First-principles data

ScCu3O6 (space group Cmmm), -1% uniaxial strain along [010] by DFT-r2SCAN -> atomic volume 10.2 Å3/atom
ordered BaMg0.75Zn0.25 (space group P4/mmm), -1.2% equibiaxial strain in (001) by PET-MAD-S 1.6 (machine-learned potential) -> atomic volume 39.1 Å3/atom
Cu2TiSe2Te (space group Imm2), +3% biaxial strain in the (001) plane by SevenNet-0 (machine-learned potential) -> atomic volume 24.6 Å3/atom
I4 Nb1 Zn1 (space group C2/m) by r2SCAN+D3(BJ) -> atomic volume 31.6 Å3/atom
C3 Cr2 Mo2 (space group C2/m) by DFT-PBEsol -> atomic volume 10.3 Å3/atom
Ta3Pt (space group Cmmm), at 8 GPa by DFT-r2SCAN -> atomic volume 16.7 Å3/atom
Ag2 Cu9 Ni3 Pt1 (space group Cm) by DFT-r2SCAN (remark: doubtful) -> atomic volume 12.5 Å3/atom
CaCu5-type YCo5, [11-20] axis strained uniaxially by +1% by DFT-PBEsol -> atomic volume 13.2 Å3/atom [expt.: unstrained YCo5 (P6/mmm): volume 14.02 Å³/atom (diffraction)]
NbMo15 (space group Pm-3m) by r2SCAN+SOC -> atomic volume 15.8 Å3/atom
Cu2 Se2 Sr1 (space group C2/c) by DFT-PBEsol -> atomic volume 22.3 Å3/atom
ordered Zr2Te2.5S0.5 (space group C2/m) by DFT-PBEsol -> atomic volume 25.3 Å3/atom
YCo2Al2 (space group I4/mmm) by vdW-DF-cx -> atomic volume 15.7 Å3/atom
Pt2Al3 (space group P-3m1), -2.4% uniaxial strain along [0001] by MEAM (force field) -> atomic volume 16.0 Å3/atom
Sc2 Se2 Sn1 Te2 (space group P1) by SevenNet-0+D3(BJ) (machine-learned potential) -> atomic volume 27.2 Å3/atom
W3Pt (space group Pm-3n) by DFT-HSE06 -> atomic volume 15.6 Å3/atom
BeAu2GeO4 (space group I-4) by DFT-PBEsol -> atomic volume 11.9 Å3/atom
Ag1 Au2 Sn1 (space group Cmc21) by DFT-HSE06 -> atomic volume 19.8 Å3/atom
Mg1 O4 Ti2 (space group Cmcm) by DFT-PBEsol -> atomic volume 9.6 Å3/atom
CaBe2Ge2-type YIr2Si2, [001] axis strained uniaxially by +1.2% by PET-OMat-S (machine-learned potential) -> atomic volume 16.9 Å3/atom [expt.: unstrained YIr2Si2 (P4/nmm): volume 16.12 Å³/atom (293 K, diffraction)]
Cd2WNbN4 (space group P-6m2), at 2.5 GPa by DFT-PBEsol -> atomic volume 11.4 Å3/atom
Ba4 Bi2 N2 Pb1 Sr1 (space group Cmmm) by SOGGA -> atomic volume 30.4 Å3/atom
RuPb2 (space group P4/mmm) by MACE-MPA-0 (machine-learned potential) -> atomic volume 24.2 Å3/atom
Al2 C2 Nb1 Zr3 (space group P3m1), +1% equibiaxial strain in (0001) by DFT-r2SCAN -> atomic volume 16.8 Å3/atom
Cu2 O2 Sr1 (space group I41/amd), +0.5% equibiaxial strain in (110) by rigid-ion Morse (force field) (remark: doubtful: it relaxed to a cell whose proportions differ from the given one's by over 8%) -> atomic volume 13.7 Å3/atom
tetragonal Mo5Si3 (space group I4/mcm), at 2 GPa by MACE-MPA-0 (machine-learned potential) -> atomic volume 14.2 Å3/atom [expt.: Mo5Si3 (I4/mcm) at ambient pressure: volume 14.17 Å³/atom (diffraction)]
RhCo3O (space group Pm-3m) by DFT-PBEsol -> atomic volume 10.6 Å3/atom
B4 Co1 Fe4 Ni3 (space group Amm2) by DFT-PBEsol -> atomic volume 8.6 Å3/atom
Cr2 Fe5 Ni1 (space group I4/mmm) by DFT-r2SCAN (remark: doubtful) -> atomic volume 11.8 Å3/atom
Mo5 Ta3 (space group Imm2), at 4 GPa by DFT-r2SCAN -> atomic volume 16.1 Å3/atom
Co2 Fe1 Pt5 (space group Cm) by DFT-r2SCAN -> atomic volume 14.1 Å3/atom
As4 Sn3 (space group P-43m) by DFT-r2SCAN -> atomic volume 28.1 Å3/atom
Co1 Si2 Ta1 Zr1 (space group C2/m) by PET-OMat-S (machine-learned potential) -> atomic volume 15.1 Å3/atom